We ran MACE-MPA-0 (machine-learned potential) on TiNbN2 [P3m1] and found that its bulk modulus is 224 GPa.
We ran DFT-PBEsol on L12 TaIr3 (remark: without LO-TO splitting) and found that its highest-frequency Γ mode without LO–TO splitting is 178 cm-1.
We ran MACE-MPA-0 (machine-learned potential) on CuCNSe [R3m] and found that its elastic modulus C44 is 4.30 GPa, its ν_VRH is 0.402, its longitudinal acoustic velocity (polycrystalline average) is 4.080 km s⁻¹, its isotropic aggregate V_S is 1.654 km s⁻¹ and its Debye characteristic temperature from elastic data is 206.0 K.
When HgS [P63mc] is calculated with Stillinger-Weber (force field), the atomic volume is 25.1 Å³ per atom. When HgS (F-43m) is measured, the volume is 25.05 Å³/atom (diffraction).
When ordered Hf0.25Zr0.25Ti0.5N [Cmmm] is calculated with DFT-PBEsol, the density of states within about 0.2 eV of the Fermi energy is 0.415 states/eV per atom.
When hcp Ti is calculated with DFT-r2SCAN, the density of states within about 0.2 eV of the Fermi energy is 0.896 states/eV per atom and the mean carrier speed at the Fermi energy is 3.173 10⁵ m/s.
When half-Heusler ScPtSb is calculated with r2SCANh, the calculated lowest direct band-gap energy E_dir is 1.650 eV.
We ran rVV10 on LaVS4 [P2/m] and found that its density of states within about 0.2 eV of the Fermi energy is 0.639 states/eV per atom, its degree of spin polarisation around E_F is 87.08 % and its maximum site-projected spin moment is 1.449 Bohr magnetons.
When Li16EuAl12 [I-43m] is calculated with PBE+U, the a is 10.18 Å.
We ran DFT-PBE on an isolated sheet of NbMoTe4 and found that its density of states within about 0.2 eV of the Fermi energy is 0.737 states/eV per atom.
We ran mBJ on InGaAlAs3 [P3m1] and found that its hole effective mass m_h* harmonically averaged over directions is 0.215 m0.
When TaAg3 [Pm-3m] (at the lattice parameters of TaRu3) is calculated with DFT (LDA), the density of states within about 0.2 eV of the Fermi energy is 1.547 states/eV per atom and the mean carrier speed at the Fermi energy is 2.217 10⁵ m/s.
We ran GLLB-SC on NaSbTe2 [R-3m] (+1.2% [0001] uniaxial strain) and found that its hole effective mass m_h* harmonically averaged over directions is 0.542 m0.
When HgCd2Te3 [P3m1] is calculated with LAK, the formation energy is -0.42 eV per atom.
We ran MS2 on ZnMn2O4 [Imma] ((001) in-plane biaxial strain of -0.5%) and found that its net spin moment is 0.29 μ_B/atom.
When ZrCl4 [P2/c] is calculated with HSE06@PBE, the calculated bandgap energy is 5.18 eV.
We ran DFT-PBEsol on TaNbO5 [Pmc21] (+1.2% biaxial strain in the (010) plane) and found that its lowest optical phonon frequency at Γ (imaginary shown as negative) is 43.55 cm-1, its mean clamped-ion dielectric constant is 4.189 and its isotropically averaged refractive index n(λ → ∞) is 2.047.
We ran DFT-r2SCAN on Si4Ge3C [P-43m] ((001) in-plane biaxial strain of +1.5%) and found that its total DOS at the Fermi energy is 0.032 states/eV per atom, its strain energy is 4.910 meV atom⁻¹ and its half-trace of the in-plane stress tensor (compression negative) is 2.832 GPa.
We ran DFT-PBE on Re2MoO9 [P4/mmm] and found that its density of states within about 0.4 eV of the Fermi energy is 0.165 states/eV per atom.
We ran HSE06@PBE on CsRbSnBr3I3 [C2] and found that its calculated bandgap energy is 1.38 eV.
We ran DFT-HSE06 on Zr2N2O [Cc] (at the lattice parameters of Ti2N2O) and found that its calculated lowest direct band-gap energy E_dir is 3.351 eV.
When TlCuTiN2 [P-4m2] is calculated with PET-MAD-S 1.6 (machine-learned potential), the bulk modulus is 76 GPa.
When GeO2 [I-4m2] (+2% biaxial strain in the (100) plane, other dimensions held) is calculated with HSE06@PBE, the calculated lowest direct band-gap energy E_dir is 5.140 eV. Measurements on unstrained GeO2 (rutile, P42/mnm) find a band gap of 4.68 eV.
We ran MACE-MPA-0 (machine-learned potential) on ordered Sn0.25Ge0.75 [Cm] and found that its formation energy is 0.04 eV per atom.